Simulation summary

We ran PBE on Pt3Ni3Al2 [Pmmm] (+1.6% biaxial strain in the (001) plane) and found that its maximum first-shell bond length around aluminum is 2.765 Å and its strain along the (001) plane normal is -1.885 %. We ran PBE on Ba3BPO3 [P6_3/mmc, #194] and found that its ΔHf is -2.24 eV/atom. We ran r2SCAN on AgBiO3 [R-3] (+3.6% uniaxial strain along [0001]) and found that its cell parameter a is 5.636 Å, its unit-cell parameter c is 16.36 Å, its ρ is 8.076 g cm⁻³, its mean nearest-neighbour distance is 2.167 Å, its d_min(O–first shell) is 2.118 Å and its maximum first-shell bond length around oxygen is 2.362 Å. When unstrained AgBiO3 (R-3) is measured, a = 5.641, c = 16.118 Å (neutron powder diffraction). When unstrained AgBiO3 (ilmenite-type, R-3) is measured, the density is 8.18 g/cm³ (296 K, from unit cell, neutron powder diffraction). When defect chalcopyrite CdGa2Se4 [I-4] (-2% biaxial strain in the (001) plane) is calculated with PBEsol+D3(BJ), the calculated energy band gap is 1.37 eV. In the lab, unstrained CdGa2Se4 (defect chalcopyrite, I-4) shows a band gap of 2.43 eV (298 K). We ran rigid-ion Morse (force field) on Mg5Zn2O7 [I4/mmm, #139] (-2.4% [001] uniaxial strain) and found that its V/N is 9.3 Å³/atom. We ran PBEsol on BST50 [R3m, #160] (-1% (0001) biaxial strain) and found that its V/N is 12.1 Å³/atom. When ScGaN2 [P3m1, #156] is calculated with LAK, the ΔHf is -1.20 eV/atom. We ran PBEsol on CaZn2P2 [P-3m1, #164] (+0.75% (11-20) biaxial strain) and found that its electron effective mass m* is 0.32 m_e. When Sr2ZrTiO6 [P4/mbm, #127] is calculated with PBEsol, the ρ is 5.351 g cm⁻³, the mean nearest-neighbour distance is 2.113 Å, the cell parameter a is 5.617 Å and the unit-cell parameter c is 8.071 Å. We ran PBEsol on Hf4ZrN5 [R-3m, #166] (+0.5% [11-20] uniaxial strain) and found that its unit-cell parameter c is 39.05 Å, its ρ is 12.70 g cm⁻³, its mean nearest-neighbour distance is 2.240 Å, its d_min(Hf–first shell) is 2.220 Å, its maximum first-shell bond length around hafnium is 2.256 Å and its mean lateral strain ε_lat is -0.151 %. We ran PBE0@PBE on InAl2N3 [P3m1] and found that its calculated direct gap Eg,dir is 2.967 eV. We ran GFN1-xTB (tight binding) on CdPb3Te4 [Pm-3m, #221] (+2.4% (001) biaxial strain) and found that its strain energy is 25.11 meV atom⁻¹ and its mean in-plane stress (negative in compression) is 5.176 GPa.